First-principles data

Formula; Space group; System; Theory; Remark; Result; observed
Li2PtGa; F-43m; -; DFT (PBEsol); -; unit-cell edge length a 5.9886 Å; a = 6.069 Å (diffraction)
m-hafnium oxide; -; O interstitial next to a Si substitutional on Hf, charge +1, spin 1/2, about C1 symmetry, nucleus: O with 3 Hf at 2.04 to 2.10 Å, 2.51 Å from the atom with the most spin; hybrid DFT (HSE06); -; "¹⁷O A_iso -2.87 MHz; oxygen-17 anisotropic hyperfine constant b, defined by A∥ = a + 2b -4.03 MHz; nuclear quadrupole coupling constant of ¹⁷O 2.48 MHz; EFG asymmetry (Vxx − Vyy)/Vzz 0.17; spin density integrated over the atom's Voronoi cell 0.020 electrons; Ns↑ − Ns↓ in the atom's PAW sphere 0.001 electrons"; -
clean Mo(110); -; Mg atom (bonded to 2 C, and to 4 Mo of the surface) of intact adsorbed MgCp2, coverage 0.89 per nm²; r2SCAN ΔSCF on r2SCAN+rVV10 geometries; "its lab check passed, but had no case like this; partly dissociated, with a bond stretched by over 18%; its calibration, in a metal, may not carry over"; magnesium 2p3/2 electron binding energy below the Fermi level after calibration against a single experimental peak 49.76 eV; -
step SiF* + H* → HF* + Si* on the (211) facet of Rh; -; -; harmonic transition-state theory on optB88-vdW//rev-vdW-DF2; the same calculation in rev-vdW-DF2 missed its lab check on barriers; "200 °C forward rate constant per site at unit coverages, log10(k/s⁻¹) -7.5; 300 °C forward rate constant per site at unit coverages, log10(k/s⁻¹) -3.9; 400 °C forward rate constant per site at unit coverages, log10(k/s⁻¹) -1.4; log10 kb (s⁻¹ per site, unit coverages) at 300 °C 9.8"; -
180° polarization domain wall on (10-10) in wurtzite-structure ZnO; -; the zigzag inversion boundary IDB*, at -4% biaxial strain across the polar axis; r2SCAN+rVV10; "not checked against measurements; small changes of the gap are unreliable"; "calculated band gap Eg (of a single domain, on the supercell's k-mesh) 1.15 eV; calculated band gap Eg (with the walls, on the supercell's k-mesh) 1.13 eV; ΔE_VBM relative to a single domain 0.07 eV; conduction band minimum relative to that of a single domain 0.05 eV"; -
clean amorphous InGaZnO4 surface; -; "Si atom (in Cl2HSi; bonded to H and 2 Cl, and to O of the surface) of reacted SiHCl3 (split into Cl2HSi (on O and Zn) and Cl (on Ga)), coverage 0.86 per nm²"; r2SCAN+rVV10; "one small patch, and a learned potential made the glass; other products may be lower"; "r(Si-H) 1.46 Å; shortest Si–Cl bond length 2.02 Å; Si-Cl bond length (max) 2.16 Å; d(Si–O_surf) 1.59 Å; vertical offset Δz from the highest non-H atom of the pre-adsorption surface 0.9 Å"; -
dried amorphous SiO2, with strained, exposed Si and 1.4 free OH per nm²; -; "Ta atom (in C8H24N4Ta; bonded to 4 N, and to O of the surface) of reacted Ta(NMe2)5 (split into C8H24N4Ta (on O) and C2H6N (on Si)), coverage 0.69 per nm²"; r2SCAN ΔSCF on r2SCAN+rVV10 geometries; "not checked against measurements; one small patch, and a learned potential made the glass; the surface is metastable, as it has a lower form; other products may be lower; less sure for a transition metal in a compound"; "core-level Ta 4f7/2 binding-energy shift (relative to Ta bonded to 5 N in gaseous Ta(NMe2)5) 0.82 eV; initial-state part of the Ta 4f7/2 shift (relative to Ta bonded to 5 N in gaseous Ta(NMe2)5) 1.31 eV; final-state (screening) part of the Ta 4f7/2 shift (relative to Ta bonded to 5 N in gaseous Ta(NMe2)5) -0.49 eV"; -
TiH(NH2)Cl* dissociation into TiHCl* and NH2* on the N/Ti-terminated TiN(100) surface; -; -; rev-vdW-DF2; -; "r(Ti···N) of the scissile bond in the transition structure 3.19 Å; rigid-slab imaginary frequency at the first-order saddle point, given as a positive number 114 cm⁻¹; total net Bader charge of the adsorbed species in the TS geometry -0.62 e; ΔE_ZPE‡ for the forward reaction -0.01 eV"; -
Cu(P(CH3)3)(acac) adsorbed on Al-terminated θ-CuAl2(001); -; acac: acetylacetonate; rev-vdW-DF2; "this method missed its lab check; a bond is so stretched that an adsorbate may be little more than its pieces"; "energy of adsorption (negative = exothermic) -3.72 eV; formation energy E_f with respect to solid copper and gaseous CH4, H2O, PH3 and H2 3.29 eV"; -
Ge in place of one W atom 3.1 Å below the Si-terminated tetragonal WSi2(112) surface; -; -; BEEF-vdW on rescaled rev-vdW-DF2 geometries; "the same calculation in rev-vdW-DF2 missed its lab check on pure metals; metastable, as a structure with a displaced host atom lies lower"; "formation energy of substitutional Ge on the W site (referenced to the elemental solids) 3.47 eV; segregation energy relative to the equivalent site 5.1 Å below the surface (negative if this site is favored) -0.64 eV"; -
tungsten (110) surface, bare before adsorption, with 10.6 × 10¹⁴ O atoms/cm² adsorbed; -; 0.85 nm² cell; RPBE//r2SCAN+rVV10; r2SCAN+rVV10 missed its lab check on level shifts; "work function Φ 5.35 eV; work-function difference, modified minus unmodified surface 0.71 eV"; -
the gas-phase reaction CH3CH(CH3)NCCH2 → CH3CHCH2 + CH2CNH; -; -; ωB97M-V//PBE0-D3(BJ); not checked against measurements; ΔH_rxn at 298 K 82.5 kJ mol⁻¹; -
hydrogen-passivated Si0.5Ge0.5(100)-2×1 surface with a single H bonded to every dimer atom; -; "etch step (*Si)GeH3 + *Si-H → *Si + *Si + GeH4(g) (GeH4 leaving, with a neighbour's H; once the site has reacted with 2 H2), at the Ge that starts bonded to H at 1.53, H at 1.53, H at 1.54 and Si at 2.39 Å, whose 2.39 Å bond breaks, 1.22 nm² cell"; HSE06-D3(BJ)//r2SCAN+rVV10; "not checked against measurements; may include the relief of strain in an etched pit; one random arrangement of the alloy"; reaction energy (to the adsorbed products, before desorption) 1.73 eV; -
4H-SiC (P63mc) with P on 1.56% of the C sites (7.6×10²⁰ cm⁻³); -; periodic array of neutral dopants, site beside 4 Si (hexagonal), at the undoped r2SCAN lattice, site symmetry 3m, no spin-orbit coupling; LAK on r2SCAN geometries; "not checked against measurements; another form is close in energy, and other methods may prefer it"; "change in energy on doping of the lowest level arising from the conduction band edge splitting -0.263 eV; lowest-sublevel spectral weight of the split conduction band minimum (CBM) 27 %; energy of the second-lowest split conduction-band-edge level in the doped crystal relative to the undoped edge -0.035 eV; spectral weight (split conduction band edge, 2nd-lowest level) 71 %"; -
otherwise hydrogen-covered (0001) face of 4H-SiC with bilayer steps; -; "reaction SiH3CH3(g) → SiH2CH3* + H* (dissociative adsorption; SiH2CH3 goes to the C atom and H to the Si atom) at an atom of a step's edge and a top atom bonded to it (bare C and bare Si), 2.62 nm² cell"; ωB97M-V//r2SCAN+rVV10; r2SCAN+rVV10 missed its lab check on barriers; "energy barrier measured from the adsorbed state 0.27 eV; ΔETS with reactants at infinite separation as reference -0.42 eV; reverse barrier height Eb,rev 2.39 eV"; -
CNH2 adsorbed on Al/Ir-terminated IrAl(110); -; -; RPBE//rev-vdW-DF2; the same calculation in rev-vdW-DF2 missed its lab check; formation energy relative to CH4(g), NH3(g) and H2(g) 1.57 eV; -
stack of 3 MoS2 monolayers arranged AbA, BcB, CaC from bottom to top; -; sites lettered from the bottom, anions in capitals, doped by two symmetric gates, carriers at 300 K, atoms held fixed, steps are vacuum above minus below, each extrapolated to the plane midway between the outermost atoms; r2SCAN+rVV10; this method missed its lab check; "potential step at a hole density of 3×10¹³ cm⁻² -54.2 mV; potential step at a hole density of 1×10¹³ cm⁻² -88.3 mV; potential step at a hole density of 0.3×10¹³ cm⁻² -103.4 mV; Δφ at zero carrier concentration -110.3 mV; potential step at an electron density of 0.3×10¹³ cm⁻² -74.4 mV; potential step at an electron density of 1×10¹³ cm⁻² -39.9 mV"; -
gaseous WF2Cl2; -; name: dichlorodifluorotungsten; PBE0-D3(BJ)//ωB97X-D3(BJ); not checked against measurements; "IP_vert 8.65 eV; adiabatic ionization energy 8.17 eV; EA (vertical) 1.07 eV; adiabatic electron affinity 2.34 eV; vertical electron detachment energy of the anion 2.80 eV"; -
amorphous In-Ga-Zn oxide (In:Ga:Zn = 1:3:2); -; "In atom (neighbours O at 2.06, 2.08, 2.12, 2.14 and 2.32 Å; nearest metal In at 3.24 Å; 4.77 Å from the defect) at an O vacancy (charge +1; the missing O was bonded to 2 Ga and 1 Zn; nearest metals Ga at 1.7 Å, Ga at 1.7 Å, Zn at 2.6 Å, Ga at 3.3 Å and Zn at 3.5 Å)"; HSE06 on r2SCAN geometries; "not checked against measurements; a learned potential made the glass; this method's Ga and In couplings were 30 to 70% too small in two measured radicals; the isotropic part lacks core polarization; this form is never the stable one in HSE06"; "¹¹⁵In hyperfine tensor average (Axx + Ayy + Azz)/3 67.0 MHz; ¹¹⁵In HFCC (smallest-magnitude principal component) 63.9 MHz; ¹¹⁵In A-tensor principal value (middle by absolute value) 64.1 MHz; principal value of A(¹¹⁵In) with the largest magnitude 73.0 MHz"; -
dissociative ionization of gaseous SiCl(OSiH3) to SiCl⁺ + SiH3O + 2e⁻ by electron impact; -; -; r2SCAN-D4//ωB97X-D3(BJ); not checked against measurements; thermodynamic threshold energy at 0 K 12.71 eV; -
isolated neutral Co–I atom pair; -; lowest electronic state found, head-on collision, by centre-of-mass energy; scalar-relativistic ωB97M-V; not checked against measurements; "r_min at 1 eV 1.846 Å; r_min at 3 eV 1.760 Å; r_min at 10 eV 1.590 Å; r_min at 30 eV 1.370 Å; r_min at 100 eV 1.098 Å; r_min at 300 eV 0.867 Å"; -
cobalt; P63/mmc, no. 194; free-standing [2-1-10] NW (diameter 1.27 nm), 30 atoms per repeat; r2SCAN on rescaled PBEsol geometries; -; "max. site magnetic moment 1.99 μ_B; lowest signed atom-resolved magnetic moment (positive along the largest moment) 1.78 μ_B; net magnetic moment per 30-atom cell (sum of atomic moments) 55.94 μ_B"; -
clean Ru(0001); -; "reaction RuCpEt(CO)2 → Ru(C5H5)Et(CO)* + CO* (RuCpEt(CO)2 = dicarbonyl(cyclopentadienyl)(ethyl)ruthenium) at a full inhibitor layer of (dimethylamino)trimethylsilane (bound by SiMe3(NMe2) → SiC5H14N* + ½ H2; 1.9 per nm²), 1.57 nm² cell"; r2SCAN+rVV10; the inhibitors move aside, over an unknown barrier; QTAIM charge of the reacting C atom at the transition state 0.72 e; -
a-In-Ga-O (cation ratio In:Ga = 2:1); -; In atom (bonded to 6 O at 2.10 to 2.43 Å) (the higher in coupling of 2 such), defect-free, quenched sample 1; DFT (r2SCAN); "such values missed their lab check, which had only other elements; a learned potential made the glass"; "indium-115 quadrupolar coupling C_Q -169 MHz; electric-field-gradient (EFG) asymmetry η 0.68"; -
interstitial oxygen close to the interface of amorphous Al2O3 with the (001) face of In2O3 in the bixbyite structure; -; 1.9 Å into the amorphous Al2O3 from interface 2, bonded to 2 Al + 1 In at charge +2, bonded to 4 Al at charge -2; hybrid DFT (HSE06); "one site in one model; the glass itself may hold the carrier; the defect moves or rebonds away from this site; its depth differs with its charge; a lower state of another sort isn't counted; this method missed its lab check; includes rebonding"; configuration-coordinate difference ΔQ between the +2 and +1 charge states 9.2 amu^½ Å; -
Si(001)-(2×1):H at an in-plane strain of +3.0%; -; "reaction GeH4(g) + H* → GeH3* + H2(g) (exchange with a surface group; the two bonds swap partners) at a surface Si atom, 2.51 nm² cell"; r2SCAN+rVV10; not checked against measurements; "E_ads of the unreacted molecule (negative = bound) -0.21 eV; reaction energy with both reactants and products at infinite separation -0.27 eV; energy change from separated reactants to products still adsorbed on the surface -0.27 eV; desorption energy of the volatile product 0.01 eV"; -
cubic indium oxide; -; Zr substitutional on In, C2-symmetric In site, charge +1; DFT (r2SCAN); -; distance of the zirconium atom from its nominal lattice position 0.00 Å; -
a-In–Ga–Zn–O with cation ratio In:Ga:Zn = 2:2:1; -; "O atom (bonded to 1 In, 1 Ga and 1 Zn; 2.49 Å from the defect) at interstitial H (charge -1; as a hydroxyl; nearest metals Zn at 2.5 Å, Ga at 2.5 Å, In at 2.8 Å, Zn at 2.8 Å and In at 3.0 Å)"; LAK on r2SCAN geometries; "such values missed their lab check; a learned potential made the glass; metals trap two of the electrons, and in HSE06 such forms are almost never as stable as charge +1"; ¹⁷O quadrupole coupling C_Q (eQV_zz/h) 4.66 MHz; -
a-In–Ga–Zn–O with cation ratio In:Ga:Zn = 1:1:2; -; "In atom (neighbours O at 2.07, 2.12, 2.16, 2.26 and 2.40 Å; nearest metal Ga at 2.85 Å; 2.25 Å from the defect) at an O vacancy (charge +1; the missing O was bonded to 1 In and 2 Ga; nearest metals Ga at 1.8 Å, In at 2.3 Å, Ga at 3.0 Å, Zn at 3.1 Å and Ga at 3.4 Å)"; LAK on r2SCAN geometries; "a learned potential made the glass; it may ionize in a larger cell; this form is never the stable one in HSE06"; "Ns↑ − Ns↓ in the atom's PAW sphere 0.035 electrons; on-site p spin magnetisation within the PAW radius 0.026 electrons; d spin density integrated over the atom's PAW sphere 0.009 electrons"; -
grain boundary diffusion of Zn along the Σ5 (210)[001] symmetric tilt grain boundary in fcc Cu; -; -; RPBE; the same calculation in r2SCAN missed its lab check; "energy of substitutional Zn above the most favourable Zn configuration there 0.00 eV; E(Zn_Cu + V_Cu pair) − E(most stable Zn state there) 0.25 eV; ΔE of the Zn interstitial or interstitialcy vs. the most stable Zn configuration there 0.28 eV"; -
oxygen vacancy near the a-Al2O3/a-InGaZn4O7 interface; -; 0.7 Å into the amorphous Al2O3 from interface 1, at a site bonded to 2 Al + 1 Zn, Fermi level at the VBM of amorphous InGaZn4O7, against O2 molecules; hybrid DFT (HSE06); "one site in one model; includes a wider rearrangement of the stack; not checked against measurements"; "E_form(q = +1) 3.10 eV; E_form(q = 0) 5.58 eV"; -
isolated neutral B–Al atom pair; -; lowest electronic state found, relative to the separate atoms; scalar-relativistic ωB97M-V; not checked against measurements; "V(r = 1.3 Å) 7.244 eV; V(r = 1.4 Å) 3.962 eV; V(r = 1.5 Å) 1.683 eV; V(r = 1.6 Å) 0.161 eV; V(r = 1.8 Å) -1.389 eV"; -